DFT results

| crystal | symmetry | method | V/N [Å3/atom] | observed |
|---|---|---|---|---|
| BaCu2SnSe4 | Ama2 | r2SCAN | 26.7 | volume 26.37 Å³/atom (298 K, diffraction) |
| GdNi | Cmcm | r2SCAN | 20.4 | volume 20.66 Å³/atom (diffraction) |
| Hf₃ScN₂ | P3̄m1 | r2SCAN | 15.6 | - |
| Ga2SbP | P-4m2 | r2SCAN | 24.3 | - |
| Al₃Pt₂La | C2/m | r2SCAN | 18.9 | - |
| V₅P₃N | P6₃/mcm | r2SCAN | 11.4 | - |
| RuSi2 | Cmce | r2SCAN | 13.9 | - |
| RhNiP₆ | C2/m | r2SCAN | 15.6 | - |